At the r2SCAN meta-GGA level, LaTeO4F in C2/m shows a volume of 19 Å3/atom.

According to r2SCAN meta-GGA, the Fe-Rh-Cu compound Fe2Rh3Cu in P4/mmm, No. 123 has a volume of 13 Å3/atom.

At the r2SCAN meta-GGA level, filled skutterudite Co4InSb12 shows a volume of 22 Å3/atom.

At the r2SCAN meta-GGA level, the Co-Pd compound CoPd in P4/mmm, No. 123 shows a volume of 13 Å3/atom.

At the r2SCAN meta-GGA level, the La-Ir-Pd-Sn compound LaIrPdSn2 in P2_1/m, No. 11 shows a volume of 22 Å3/atom.

According to r2SCAN meta-GGA, bismuth titanium niobate in P2_1, No. 4 has a volume of 13 Å3/atom.

At the r2SCAN meta-GGA level, the sodium calcium scandium fluoride NaCaScF6 in P4_2nm, No. 102 shows a volume of 14 Å3/atom.

According to r2SCAN+rVV10, the silver aluminum telluride AgAl5Te8 in F-43m, No. 216 has a volume of 28 Å3/atom.

According to r2SCAN meta-GGA, CaCrO4·H2O in Pbca, No. 61 has a volume of 11 Å3/atom. In the lab, CaCrO4·H2O (Pbca) shows a volume of 11.57 Å³/atom (diffraction).

At the r2SCAN+rVV10 level, the thallium indium neptunium chloride TlIn2NpCl6 in C2/m, No. 12 shows a volume of 33 Å3/atom.

According to r2SCAN meta-GGA, ThTc2 in P63/mmc has a volume of 19 Å3/atom.

At the r2SCAN meta-GGA level, SrPd3Ga9 in C2/m shows a volume of 17 Å3/atom.

According to r2SCAN meta-GGA, the Sc-Co-Cu compound Sc4CoCu2 in Cmmm, No. 65 has a volume of 18 Å3/atom.

At the r2SCAN meta-GGA level, the palladium rhodium selenide Pd2RhSe4 in P-1, No. 2 shows a volume of 19 Å3/atom.

According to r2SCAN+rVV10, C10H7F3O3 in P-1, No. 2 has a volume of 10 Å3/atom. As measured, C10H7F3O3 (P-1) has a volume of 10.09 Å³/atom (100 K, diffraction).

At the r2SCAN meta-GGA level, NaVP2S6 in Fdd2, No. 43 shows a volume of 24 Å3/atom.